Formula, Space group, Case, Functional, Remark, Result, measured
MgP2TiSe6, C2, -, r2SCAN+D3(BJ), not the ground state, magnetic moment 0.19 μB per atom, -
4H-Ge, -, -, GFN1-xTB (tight binding), without LO-TO splitting, highest zone-center phonon 231 cm⁻¹, "Ge (diamond, Fd-3m): highest zone-centre phonon = 300.6 cm⁻¹ (Raman)"
NbSi4W, #65, -, DFT-PBEsol, -, density of states within about 0.2 eV of the Fermi level 0.261 states/eV per atom, -
NbTi9, #187, +1.5% uniaxial deformation along [0001], PET-MAD-S 1.6 (machine-learned potential), -, "energy relative to the unstrained cell 1.900 meV/atom; uniaxial stress, positive in tension 2.275 GPa", -
WMoO6, Imma, -, DFT-PBEsol, doubtful: the gap is so narrow that the bands may be crossed or inverted, calculated smallest direct gap 0.129 eV, -
θ-NTa, -, +3.6% uniaxial deformation along [0001], DFT-PBEsol, -, "density of states within about 0.2 eV of the Fermi level 0.034 states/eV per atom; energy relative to the unstrained cell 32.05 meV/atom; uniaxial stress, positive in tension 26.42 GPa", -
Pb8SeTe7, #12, -, GFN1-xTB (tight binding), -, shear modulus (Hill average) 47.94 GPa; Young's modulus (Hill average) 122.9 GPa; Poisson's ratio (Hill average) 0.282; longitudinal speed of sound in a polycrystal 4.134 km/s; transverse speed of sound in a polycrystal 2.277 km/s; elastic Debye temperature 244.5 K, -
C3GeSn4, #156, -, rev-vdW-DF2, -, volume 19.0 Å³ per atom, -
Fe4GeMgO8, #216, FM state, DFT-PBEsol, -, formation energy -1.45 eV per atom, -
O5VW, #107, -, DFT-PBEsol, -, formation energy -2.13 eV per atom, -
Ag3Fe, #225, -, EAM (force field), without LO-TO splitting, highest zone-center phonon 178 cm⁻¹, -
O6RuSr2V, #2, -, DFT-r2SCAN, -, magnetic moment 0.22 μB per atom, -
AlBiO3, #160, -, MACE-MPA-0+D3(BJ) (machine-learned potential), -, volume 13.1 Å³ per atom, -
AsBrCaCd, #187, -, DFT-PBEsol, doubtful, shear modulus (Hill average) 10.46 GPa; Young's modulus (Hill average) 28.85 GPa; elastic constant C11 59.97 GPa; elastic constant C12 50.52 GPa; elastic constant C13 11.22 GPa; elastic constant C33 89.81 GPa, -
rammelsbergite (NiAs2), Pnnm, +0.8% biaxial strain in the (001) plane, DFT-PBEsol, -, "density of states within about 0.2 eV of the Fermi level 0.404 states/eV per atom; energy relative to the unstrained cell 1.209 meV/atom; mean in-plane stress, positive in tension 1.528 GPa", -
Na2NiO2, #71, +1% uniaxial deformation along [100], PET-MAD-S 1.6 (machine-learned potential), -, volume 12.3 Å³ per atom, unstrained Na2NiO2 (Cmc21): volume = 11.84 Å³/atom (diffraction)
BrNbP, #187, +0.75% equibiaxial strain in (0001), rev-vdW-DF2, doubtful, density of states within about 0.2 eV of the Fermi level 0.423 states/eV per atom, -
NbNiSi, F-43m, -, PET-OMat-S (machine-learned potential), -, shear modulus (Hill average) 57.66 GPa; Young's modulus (Hill average) 156.4 GPa; elastic constant C11 256.3 GPa; elastic constant C12 143.3 GPa; elastic constant C44 58.42 GPa; Poisson's ratio (Hill average) 0.356, -
Au4C2F3N3, #189, -, PBE+D3(BJ), -, density 7.994 g/cm³; mean distance to the nearest neighbour 1.665 Å; lattice constant a 4.903 Å; mean distance from the Au site to its 3 nearest neighbours 2.359 Å, -
TiRu2Al, P4/mmm, +1% uniaxial strain along [001], DFT-PBEsol, -, mean transverse strain -0.264 %, -
CoPt, #221, under 4 GPa, rSCAN, -, calculated band gap 0.00 eV, "CoPt (P4/mmm) at ambient pressure: band gap = 0 eV (metallic, no gap)"
Al4Mo2NiRh, #166, -, MACE-MPA-0 (machine-learned potential), -, lowest optical phonon at the zone centre (negative if imaginary) 90.49 cm⁻¹, -
CoPtSSe, #187, -, DFT-r2SCAN, not the ground state; doubtful: it includes the strain energy of another functional's geometry, formation energy -0.12 eV per atom, -
Hf3TiN4, Pm-3m, -, revPBE, -, density of states within about 0.2 eV of the Fermi level 0.405 states/eV per atom; shear modulus (Hill average) 161.0 GPa; Young's modulus (Hill average) 400.3 GPa; elastic constant C11 553.4 GPa; elastic constant C12 113.1 GPa; elastic constant C44 130.3 GPa, -